Simulation summary

When BeCd2SSe2 (space group P3m1) is calculated with HSE06, the computed minimum direct energy gap is 2.009 eV and the hole effective mass mh* harmonically averaged over directions is 0.380 m₀.

When SnGeSi2O8 (space group P2/m) is calculated with PET-OMAD-S+D3(BJ) (machine-learned potential), the K0 is 256 GPa.

We ran PBEsol on Mo8W (space group I4/mmm) (+2.4% (100) biaxial strain) and found that its electronic density of states near the Fermi level (within about 0.2 eV) is 0.627 states/eV per atom, its E_strained − E_unstrained is 29.49 meV per atom and its mean biaxial stress (tension positive) is 12.35 GPa.

We ran HSE06 on Hf2Ge (space group I4/mcm) (uniaxial strain ε = -0.5% along [110]) and found that its computed bandgap energy is 0.00 eV. Measurements on unstrained Hf2Ge (I4/mcm) find a band gap of 0 eV (metallic, no gap).